DFT results

Crystal & Space group & measured & Theory & Remark & Result \\
\hline
triclinic BiHg3Sr & P1 & - & DFT (r2SCAN) & - & magnetic moment per atom 0.00 Bohr magnetons per atom \\
BiSe2 & C2/m & - & DFT (r2SCAN) & - & formation enthalpy -0.33 eV per atom \\
NaMg4AlP4 & C2/m & - & LAK & - & magnetic moment per atom 0.00 Bohr magnetons per atom \\
beta-silver tetraiodomercurate(II) & - & density = 6.1 g/cm³ (tetragonal) & DFT (r2SCAN) & - & D_calc 5.74 g/cm^3; energy above the lowest-energy combination of other phases -4 meV per atom; crystal binding energy relative to isolated atoms 1.94 eV per atom \\
BN & R3m & BN (F-43m): volume = 5.91 Å³/atom (diffraction) & hybrid DFT (HSE06) & - & mean atomic volume 10.9 Å3/atom \\
tetragonal lithium yttrium fluoride & I4_1/a & - & DFT (r2SCAN) & - & ε_elec from r2SCAN 2.24 \\
Cu2P2SeS & Cc & - & DFT (r2SCAN) & without LO-TO splitting & highest-frequency Γ mode without LO–TO splitting 466 cm⁻¹ \\
CeHf2O6 & Pca21 & - & DFT (r2SCAN) & - & electronic dielectric constant 5.44; min ω_opt(Γ) 58 cm⁻¹; frequency of the highest optical mode at the Γ point (LO–TO splitting included) 780 cm⁻¹; average polar-mode frequency ⟨ω⟩ 142 cm⁻¹ \\
cubic ScAgCs2Cl6 & Fm-3m & - & r²SCAN+rVV10 with independent particles and HSE06's gap & - & ε_∞ (IPA) 3.21; Abbe value 34.3; spread of the absorption onset energy E_onset between polarisations 0.00 eV; abs. coeff. (589 nm) 0.00 per μm \\
orthorhombic NaCsO & Pnma & - & r²SCAN+rVV10 & - & formation enthalpy -1.22 eV per atom \\
tetragonal ZnMo2Ta2Ti3 & P4/mmm & - & isotropic Eliashberg theory in PBEsol & - & isotropic Eliashberg T_c 9.5 K \\
ThSi2-type yttrium disilicide & - & - & DFT (r2SCAN) & - & formation enthalpy -0.57 eV per atom \\
TbNi2Pb & Fm-3m & - & DFT (r2SCAN) & - & mean atomic volume 17.4 Å3/atom \\
tetragonal Bi2LaO4Cl & P4/mmm & Bi2LaO4Cl (P21/c): band gap = 2.79 eV (powder, optical absorption edge) & hybrid DFT (HSE06) & - & calculated direct band gap 2.76 eV \\
trigonal SnSb2 & P-3m1 & - & DFT (r2SCAN) & - & magnetic moment per atom 0.00 Bohr magnetons per atom \\
orthorhombic ZnRuLu2 & Amm2 & - & DFT (r2SCAN) & - & D_calc 10.56 g/cm^3; energy above the lowest-energy combination of other phases 117 meV per atom; crystal binding energy relative to isolated atoms 4.48 eV per atom; electronic density of states at the Fermi level N(E_F) 0.82 per eV per atom \\
monoclinic Zr3LuS6 & C2/m & - & r²SCAN, from the optical spectrum & - & free-carrier plasma frequency ω_p 3.75 eV \\
HfCuSiAs & P4/nmm & - & DFT (r2SCAN) & - & D_calc 9.03 g/cm^3; crystal binding energy relative to isolated atoms 5.04 eV per atom; electronic density of states at the Fermi level N(E_F) 0.149 per eV per atom \\
tetragonal RhLaP & I4_1md & - & DFT (r2SCAN) & - & formation enthalpy -1.40 eV per atom \\
tetragonal TlCsCl4 & I4_1/a & - & r²SCAN+rVV10 & - & formation enthalpy -1.44 eV per atom \\
Cs4ZnSbCl3 & Pmn21 & - & hybrid DFT (HSE06) & - & calculated direct band gap 1.18 eV; calculated E_gap with SO coupling 1.13 eV; D_calc 3.63 g/cm^3; energy above the lowest-energy combination of other phases 38 meV per atom \\
tetragonal bismuthyl bromide & - & density = 8.08 g/cm³ (tetragonal, 298 K) & DFT (r2SCAN) & - & D_calc 7.69 g/cm^3; energy above the lowest-energy combination of other phases -67 meV per atom; crystal binding energy relative to isolated atoms 3.39 eV per atom \\
tetragonal Hf3Te2 & I4/mmm & - & linear response in PBEsol & - & electron-phonon coupling constant λ 0.39 \\
monoclinic Zn3PoBr4 & Cm & - & r²SCAN+rVV10 & - & calculated E_gap 1.24 eV \\
KNaNb2O6 & R3 & K0.5Na0.5NbO3 (alloy, perovskite, Amm2): static permittivity = 500 (ceramic, 298 K, hot pressed) & r²SCAN+rVV10 & - & ε_s 48.3 \\
tetragonal Cu2CaO2 & I4_1/amd & - & hybrid DFT (HSE06) & - & calculated E_gap 2.81 eV \\
Rb2W4O13 & Cmm2 & - & a learned potential, on a structure that the potential relaxed and DFT didn't & - & MLIP-relaxed volume (no DFT relaxation) 14.43 Å3/atom; MLIP formation energy (MLIP-relaxed structure, no DFT relaxation) -2.298 eV per atom; ML-potential decomposition energy (negative if stable, structure relaxed by the potential and not by DFT) 7 meV per atom \\
Sc3BCl3 & Pm-3m & - & DFT (r2SCAN) & - & mean atomic volume 18.6 Å3/atom \\
hexagonal TaCsS3 & P6_3mc & - & r²SCAN+rVV10 & - & maximum eigenvalue of the hole effective-mass tensor 1.32 m₀; separation ΔE between the top valence band and the next lower band at the hole band edge 0.62 eV; minimum energy separation to the next conduction band for states near the CBM 1.36 eV; minimum same-k energy spacing between the topmost valence band and the next near the valence band maximum 0.46 eV \\
monoclinic LaCN2Cl & P2_1/m & volume = 15.92 Å³/atom (diffraction) & DFT (r2SCAN) & - & mean atomic volume 16.1 Å3/atom \\
tetragonal MnLiAs & P4/nmm & - & r²SCAN+rVV10 & - & magnetic moment per atom 0.00 Bohr magnetons per atom \\
hexagonal lithium zinc nitride & P6_3mc & - & r²SCAN with independent particles and rev-vdW-DF2's gap, where absorption reaches 1 per μm & - & optical absorption edge taken at α = 1 μm⁻¹ 0.40 eV \\